- Cu2ZrF8 (I422): HISS calculated band gap 6.4 eV
- (111) radium difluoride surface (Fm-3m), 11.0 Å thick film: HSE calculated band gap 7.4 eV
- La3Ni4Si2 (C2/m): HSE calculated band gap 0.0 eV
- Hf2TiTaS2Te5Se (Pm): mBEEF calculated band gap 0.0 eV
- Fe6In2SnPb3 (Imm2): HSE (remark: not the ground state) calculated band gap 0.0 eV
- ordered Lu2Sn0.5Ge0.5Te (I-4): HSE calculated band gap 0.8 eV
- CuBiS2 (Fdd2): r2SCAN+D4 calculated band gap 0.4 eV; vs experiment: CuBiS2 (Pnma): band gap = 1.65 eV
- H3GaNF3 (Aem2): HSE calculated band gap 7.6 eV
- (110) Hf2Ti3CN4 surface (I4mm), 4.4 Å thick film: HSEsol calculated band gap 0.0 eV
- silver(I) hexafluoroantimonate (Fm-3m): HSE calculated band gap 3.3 eV
- argutite (germanium(IV) oxide), (100)-oriented surface, 4.4 Å thick film: HSE06@PBE calculated band gap 4.4 eV; vs experiment: bulk GeO2 (rutile, P42/mnm): band gap = 4.68 eV (10 K, optical absorption)
- ordered Sn0.25Ge0.5Si0.25SeS (P2): GGA-PBEsol calculated band gap 1.7 eV
- La2VAsO8 (I-4m2): DSH calculated band gap 6.8 eV
- ZrMnZn3Cu (R3m): HSEsol calculated band gap 0.0 eV
- Mg2NiGa3, (010) film, about 8 Å thick (on the ordered crystal's own axes), with Li for the outermost Mg: vdW-DF2 calculated band gap 0.0 eV
- (010) ordered CdS0.75Se0.25 surface (C2/m), 9.6 Å thick film: HSE (remark: doubtful) calculated band gap 0.2 eV
- ε-indium(II) selenide (P-6m2), nanosheet, layer number N = 1: HSE06@PBE calculated band gap 2.3 eV; vs experiment: InSe (P-6m2): optical gap = 1.9 eV (film, 2 layers, 300 K, photoluminescence)
- (001) K2HgCl4 surface (C2/m), 6.9 Å thick film: HSE calculated band gap 4.5 eV
- (110) Ti2RhS4 surface (C2/m), 9.7 Å thick film: r²SCAN calculated band gap 0.0 eV
- (110) La3GaO surface (P4/mmm), 8.0 Å thick film: r²SCAN calculated band gap 0.0 eV
- ZrVSb, (100)-oriented film, film thickness ~8 Å, plane indexed on the ordered lattice, P replacing the outermost Sb atoms: PBEsol+DMFT calculated band gap 0.0 eV
- (110) PtCu2Al surface (F-43m), 4.2 Å thick film: r²SCAN calculated band gap 0.0 eV
- Lu4S3O4 (Amm2): GGA-PBEsol calculated band gap 1.8 eV
- (11-20) BaMgPdAl surface (R3m), 4.5 Å thick film: r2SCAN+SOC calculated band gap 0.0 eV